First-principles data

Task: estimate the DFT (r2SCAN) result for Tl2Lu2SSe3 [P3m1].
Answer: D_calc 7.842 g cm⁻³, average nearest-neighbor distance 2.903 Å, a-axis lattice constant 4.032 Å, c-axis lattice parameter 15.46 Å and mean distance d_avg of the 6 nearest atoms from the Lu site 2.788 Å

Task: estimate the hybrid DFT (HSE06) result for NaRbTeBr4Cl2 [C2].
Answer: D_calc 3.039 g cm⁻³, average nearest-neighbor distance 2.737 Å, a-axis lattice constant 7.243 Å, b 12.79 Å, c-axis lattice parameter 7.400 Å and β (conventional cell) 92.00 deg

Q: What does hybrid DFT (HSE06) give for RbNaO2 [Imm2]?
A: The D_calc is 2.976 g cm⁻³, the average nearest-neighbor distance is 2.008 Å, the a-axis lattice constant is 3.779 Å, the b is 6.088 Å, the c-axis lattice parameter is 6.813 Å and the mean distance d_avg of the 6 nearest atoms from the Na site is 2.594 Å.

Q: What does DFT (r2SCAN) give for Ru2FeLaSr2O9 [P-3m1]?
A: The D_calc is 6.512 g cm⁻³, the average nearest-neighbor distance is 2.120 Å, the a-axis lattice constant is 5.568 Å, the c-axis lattice parameter is 6.802 Å, the mean interatomic distance between iron and its 6 nearest neighbouring atoms is 1.979 Å and the mean interatomic distance between ruthenium and its 6 nearest neighbouring atoms is 1.961 Å.

Task: estimate the DFT (r2SCAN) result for CuY2Mg [P4/mmm].
Answer: D_calc 4.517 g cm⁻³, average nearest-neighbor distance 3.088 Å, a-axis lattice constant 3.520 Å, c-axis lattice parameter 7.885 Å and mean distance d_avg of the 8 nearest atoms from the Cu site 2.992 Å

Task: estimate the DFT (r2SCAN) result for Ti2Ta [Cmcm].
Answer: D_calc 8.716 g cm⁻³, average nearest-neighbor distance 2.773 Å, a-axis lattice constant 8.417 Å, b 5.301 Å, c-axis lattice parameter 4.725 Å and mean distance d_avg of the 12 nearest atoms from the Ta site 2.926 Å

Q: What does DFT-PBEsol give for scheelite-type TcRbO4 [I41/a]?
A: The D_calc is 3.703 g cm⁻³, the average nearest-neighbor distance is 1.912 Å, the a-axis lattice constant is 5.821 Å, the c-axis lattice parameter is 13.09 Å and the mean distance d_avg of the 8 nearest atoms from the Rb site is 2.941 Å.
Measurements on it find a = 5.762, c = 13.543 Å.

Task: estimate the DFT (r2SCAN) result for Sr2AgGa [Amm2].
Answer: D_calc 4.630 g cm⁻³, average nearest-neighbor distance 2.978 Å, a-axis lattice constant 4.707 Å, b 4.703 Å, c-axis lattice parameter 11.43 Å and mean distance d_avg of the 2 nearest atoms from the Ga site 2.681 Å

Task: estimate the r²SCAN+D3(BJ) result for WTaSe3Te [P3m1].
Answer: D_calc 8.963 g cm⁻³, average nearest-neighbor distance 2.594 Å, a-axis lattice constant 3.427 Å, c-axis lattice parameter 13.29 Å and mean distance d_avg of the 6 nearest atoms from the Ta site 2.665 Å

Q: What does DFT-PBEsol give for Cd3PBr2Cl [Pm]?
A: The D_calc is 4.162 g cm⁻³, the average nearest-neighbor distance is 2.542 Å, the a-axis lattice constant is 7.020 Å, the b is 4.359 Å, the c-axis lattice parameter is 7.347 Å and the β (conventional cell) is 90.09 deg.

Task: estimate the DFT-PBEsol result for SmOsGe3 [I4mm].
Answer: D_calc 9.604 g cm⁻³, average nearest-neighbor distance 2.549 Å, a-axis lattice constant 4.379 Å, c-axis lattice parameter 10.07 Å and mean distance d_avg of the 17 nearest atoms from the Sm site 3.343 Å

Task: estimate the DFT-PBEsol result for CaCu2 [Imma].
Answer: D_calc 5.220 g cm⁻³, average nearest-neighbor distance 2.631 Å, a-axis lattice constant 4.267 Å, b 6.894 Å, c-axis lattice parameter 7.230 Å and mean distance d_avg of the 10 nearest atoms from the Cu site 2.827 Å

Q: What does DFT (r2SCAN) give for ZrZnCu2Se4 [I-42m]?
A: The D_calc is 5.391 g cm⁻³, the average nearest-neighbor distance is 2.446 Å, the a-axis lattice constant is 5.741 Å, the c-axis lattice parameter is 11.21 Å and the mean distance d_avg of the 4 nearest atoms from the Zr site is 2.560 Å.

Q: What does DFT (r2SCAN) give for Sc5Te [P4/mmm]?
A: The D_calc is 4.066 g cm⁻³, the average nearest-neighbor distance is 3.136 Å, the a-axis lattice constant is 3.788 Å, the c-axis lattice parameter is 10.03 Å and the average distance from the Sc site to its first coordination shell is 3.332 Å.

Q: What does DFT (r2SCAN) give for AuK4RbAs2 [R-3m]?
A: The D_calc is 3.766 g cm⁻³, the average nearest-neighbor distance is 3.087 Å, the a-axis lattice constant is 5.723 Å, the c-axis lattice parameter is 27.45 Å and the average distance from the As site to its first coordination shell is 2.495 Å.

Q: What does DFT (r2SCAN) give for CdPt5 [P4/mmm]?
A: The D_calc is 19.04 g cm⁻³, the average nearest-neighbor distance is 2.792 Å, the a-axis lattice constant is 2.816 Å, the c-axis lattice parameter is 11.96 Å and the mean distance d_avg of the 12 nearest atoms from the Cd site is 2.855 Å.

Task: estimate the DFT (r2SCAN) result for Cu4NiTa [F-43m].
Answer: D_calc 11.13 g cm⁻³, average nearest-neighbor distance 2.482 Å, a-axis lattice constant 6.655 Å and mean distance d_avg of the 16 nearest atoms from the Ni site 2.789 Å

Task: estimate the DFT (r2SCAN) result for Pb5Se3Te2 [R3m].
Answer: D_calc 6.179 g cm⁻³, average nearest-neighbor distance 2.920 Å, a-axis lattice constant 4.279 Å, c-axis lattice parameter 77.68 Å and mean distance d_avg of the 4 nearest atoms from the Pb site 3.097 Å

Q: What does DFT (r2SCAN) give for Cu2PbSrAs2 [P-3m1]?
A: The D_calc is 7.237 g cm⁻³, the average nearest-neighbor distance is 2.679 Å, the a-axis lattice constant is 4.194 Å, the c-axis lattice parameter is 8.611 Å and the mean distance d_avg of the 12 nearest atoms from the Pb site is 3.213 Å.

Q: What does DFT (r2SCAN) give for Ca4SeSF4 [C2/m]?
A: The D_calc is 3.231 g cm⁻³, the average nearest-neighbor distance is 2.432 Å, the a-axis lattice constant is 14.82 Å, the b is 3.959 Å, the c-axis lattice parameter is 6.861 Å and the β (conventional cell) is 117.6 deg.

Q: What does DFT-PBEsol give for NiNb2 [Fmmm]?
A: The D_calc is 8.985 g cm⁻³, the average nearest-neighbor distance is 2.593 Å, the a-axis lattice constant is 3.526 Å, the b is 4.166 Å, the c-axis lattice parameter is 12.31 Å and the mean distance d_avg of the 12 nearest atoms from the Ni site is 2.714 Å.

Task: estimate the DFT (r2SCAN) result for Ru7Ti [Cmm2].
Answer: D_calc 11.43 g cm⁻³, average nearest-neighbor distance 2.634 Å, a-axis lattice constant 5.449 Å, b 8.614 Å, c-axis lattice parameter 4.674 Å and mean distance d_avg of the 12 nearest atoms from the Ti site 2.690 Å

Task: estimate the DFT-PBEsol result for LiCN [R3m].
Answer: D_calc 1.301 g cm⁻³, average nearest-neighbor distance 1.494 Å, a-axis lattice constant 3.480 Å, c-axis lattice parameter 12.04 Å and mean distance d_avg of the 6 nearest atoms from the Li site 2.339 Å
Experiment gives LiCN (Pnma) a density of 1.075 g/cm³ (298 K).

Q: What does DFT (r2SCAN) give for pyrite-type SiAs2 [Pa-3]?
A: The D_calc is 5.323 g cm⁻³, the average nearest-neighbor distance is 2.447 Å, the a-axis lattice constant is 6.055 Å and the ⟨d_NN⟩ for As is 2.405 Å.
In the lab, SiAs2 (Pa-3) shows a = 6.023 Å (diffraction). In the lab, SiAs2 (Pbam) shows a density of 4.3 g/cm³.